Simulation summary

| formula | space group | experiment | theory | theoretical band gap [eV] |
|---|---|---|---|---|
| hexagonal AuCd$_{2}$ | P6$_{3}$/mmc | - | r²SCAN | 0.00 |
| Cu3In2AlSe6 | C2 | - | HSE06 | 1.24 |
| La3Ga3Al2SnO14 | P321 | - | r²SCANh | 5.41 |
| monoclinic Rb$_{2}$InTe$_{2}$ | P2$_{1}$/c | - | r²SCAN+rVV10 | 1.76 |
| monoclinic K$_{3}$LiIrO$_{4}$ | C2/c | - | HSE06 | 2.56 |
| SrGa2As2 | P21/c | - | HSE06 with spin-orbit coupling | 1.50 |
| orthorhombic CsCuHfSe$_{3}$ | Cmcm | band gap 1.2 eV (powder, diffuse reflectance) | HSE06 | 1.17 |
| monoclinic Ag$_{2}$ZnBr$_{2}$Cl$_{2}$ | C2 | - | DD-r²SCANH with spin-orbit coupling | 4.54 |
| tetragonal zirconium oxide | - | band gap 5.8 eV (tetragonal) | PBE0 | 6.50 |
| orthorhombic Zr$_{3}$InN | Cmcm | - | r²SCAN | 0.00 |
| orthorhombic CuRhSnS$_{4}$ | Imma | - | HSE06 | 1.56 |
| SrZnB2O5 | C2 | - | r²SCANh | 5.21 |
| tetragonal Na$_{2}$MgGeTe$_{4}$ | I-4 | - | HSE06 | 1.63 |
| monoclinic Cu$_{2}$HgGeTe$_{3}$S | Cm | - | HSE06 | 0.38 |
| LiPF6 | R-3 | - | HSE06 | 10.93 |
| Ga2AlTe3 | C2/m | - | DD-r²SCANH with spin-orbit coupling | 2.11 |